Computed values

At the HSE06, on the structure from optB88-vdW, of the electrons alone, at long wavelengths level, α-SnS [Pnma, orthorhombic] shows a HSE06 refractive index of 3.439 and a HSE06-calculated refractive-index anisotropy Δn of 0.217. Measurements on SnS (Pnma) find a refractive index of 3.6 (single crystal, doped, infrared reflectivity).

According to r2SCAN+DMFT at 600 K with no U on the anions, paramagnetic, at long wavelengths, NiGe(BO3)2 [R-3] has a DMFT refractive index n in the long-wavelength limit of 1.87.

According to r2SCAN, Cu2MgGeTeSe3 [Cm, monoclinic] has a magnetization M of 0.0 μ_B/atom.

At the r2SCAN level, Cu2CdSiTe2Se2 [Fmm2] shows a r2SCAN-BTE phonon thermal conductivity at 300 K, maximised over all directions of 3.35 W/(m K).

At the HSE06 level, ordered Ag2Te0.5S2.5 [I4/m, tetragonal] shows a magnetization M of 0.0 μ_B/atom.

According to r2SCAN, WAl4 [Cmmm, orthorhombic] has a cell volume per atom of 18 A^3/atom.

At the r2SCAN+rVV10 level, BaZr(AsO4)2 [C2/m, monoclinic] shows a calculated band gap of 4.5 eV.

At the r2SCAN level, Sr2Ga2O5 [Pbam, orthorhombic] shows a crystallographic density D_x of 5.70 g/cm3, an energy relative to the most stable decomposition products of 62 meV per atom and an atomization energy per atom of 5.11 eV per atom.